Computed values

HSE06 run on LuRh2PtB (P4/mmm, #123) finished: calculated Eg = 0.00 eV
HSE06 run on Ni2Co3Pd (P-6m2), -0.5% biaxial strain in the (11-20) plane (remark: doubtful: the cell isn't fully relaxed) finished: density of states within about 0.2 eV of the Fermi energy = 0.262 states/eV per atom, spin polarization near EF = -15.02 %, largest on-site spin moment = 2.339 Bohr magnetons, strain energy per atom = -140.8 meV atom⁻¹, average in-plane stress (σxx + σyy)/2 (tensile > 0) = -4.144 GPa
GGA-PBEsol run on Zn2Si (Fm-3m, #225), +1% biaxial strain in the (001) plane finished: volume per atom = 16.5 Å³/atom
optB86b-vdW run on full-Heusler MnFe2Si finished: magnetic moment per atom = 0.75 μB/atom; vs lab value: saturation moment per atom 0.525 μB (magnetization)
HSE06 run on indium monoantimonide (InSb), +1.2% uniaxial strain along [001] finished: calculated direct gap Eg,dir = 0.241 eV; vs lab value: unstrained InSb (zinc blende, F-43m): band gap 0.24 eV
r²SCAN run on Ca2OTe (P4/nmm, #129) finished: calculated Eg = 2.29 eV
SevenNet-l3i5 (machine-learned potential) run on Cs2Ga2Bi2O (C2/m) finished: Debye temperature (elastic) = 121.3 K
mBEEF run on SrCaNi2Ag2Si4 (C222, #21) finished: E_f = -0.31 eV per atom